Computed values

When monoclinic ordered K1.5Na0.5CuAs in Pm, monoclinic is calculated with optB88-vdW, the average electron effective mass is 0.29 m_0.
We ran SevenNet-0 (machine-learned potential) on rhombohedral SrCO3 in R3m, rhombohedral and found that its second-order elastic constant C44 is 19.54 GPa, its isotropic Poisson ratio (VRH) is 0.263, its polycrystalline longitudinal elastic wave velocity vl is 4.824 km/s, its aggregate shear-wave velocity VS is 2.736 km/s and its Debye temperature ΘD from the average sound velocity is 380.9 K. Experimentally, SrCO3 (Pnma) has a longitudinal speed of sound of 5.3 km/s (isotropic average from Brillouin elastic constants) and a transverse speed of sound of 2.8 km/s (isotropic average from Brillouin elastic constants).
When monoclinic In2S2Se in Cc, monoclinic is calculated with DFT-r2SCAN, the average distance from each atom to its closest neighbor is 2.466 Å, the a-axis lattice constant is 12.07 Å, the unit-cell parameter b is 7.090 Å, the c-axis lattice parameter is 7.732 Å, the lattice angle β of the conventional cell is 121.5 deg and the average In-site bond length (4 nearest neighbors) is 2.532 Å.
We ran rVV10 on Th3Te3H3IBr2 in Cm and found that its lowest Γ-point phonon frequency excluding acoustic modes (imaginary reported as negative) is 54.23 cm-1.
We ran PBEsol+DMFT on β-MoB in Cmcm, orthorhombic (biaxial ε∥ = +1.2%, (100) plane) and found that its maximum long-time d-shell magnetic moment in the paramagnetic phase is 0.109 μB, its maximum equal-time d-shell moment is 1.720 μB and its mass enhancement m*/m is 1.089.
When Sr3V2O6 in I4/mmm is calculated with PBEsol+DMFT, the maximum long-time d-shell magnetic moment in the paramagnetic phase is 1.777 μB, the maximum equal-time d-shell moment is 2.108 μB and the mass enhancement m*/m is 5.714.
When NaAlSTe in I212121 is calculated with DFT-PBEsol, the V/N is 26.7 Å3/atom.
When monoclinic yttrium silver selenide YAgSe2 in C2, monoclinic is calculated with PET-OMAD-S (machine-learned potential), the bulk modulus K is 60 GPa.
We ran DFT-r2SCAN on Zn6S2TeSe3 in P1 (+1.5% uniaxial strain along [001], other dimensions held) and found that its lowest Γ-point phonon frequency excluding acoustic modes (imaginary reported as negative) is 57.62 cm-1, its orientationally averaged electronic relative permittivity εr,∞ is 6.385 and its zero-frequency electronic refractive index (directional average) is 2.527.
We ran DFT-HSE06 on tetragonal SrNb2Pt2 intermetallic in I4/mmm, tetragonal and found that its formation enthalpy is -0.34 eV atom⁻¹.
When trigonal scandium thallium tin bromide ScTlSnBr6 in P312, trigonal is calculated with DFT-HSE06, the computed smallest valence-to-conduction band gap at the same k-point is 3.645 eV.
When monoclinic Cu2CdSnSSe3 in Cm, monoclinic (+2% uniaxial strain parallel to [010]) is calculated with DFT-HSE06, the computed smallest valence-to-conduction band gap at the same k-point is 0.774 eV, the ΔE vs. the undeformed cell is 2.025 meV/atom and the axial stress under uniaxial loading (tensile positive) is 1.371 GPa.
When tetragonal Au2CdSiTe4 in I-42m, tetragonal is calculated with PET-OMAD-S (machine-learned potential), the V/N is 30.4 Å3/atom.
When rhombohedral BSiAsN4 in R3, rhombohedral (constrained to the BSiPN4 lattice) is calculated with DFT-PBEsol, the computed band-gap energy is 4.26 eV.
When rhombohedral Cd5ZnSSe5 in R3, rhombohedral (biaxial ε∥ = -0.5%, (0001) plane) is calculated with DFT-PBEsol, the lowest Γ-point phonon frequency excluding acoustic modes (imaginary reported as negative) is 35.53 cm-1.
When K2CaCl4 in C2/m (+2% biaxial strain in the (010) plane, other dimensions held) is calculated with DFT-PBEsol, the static relative permittivity is 6.9.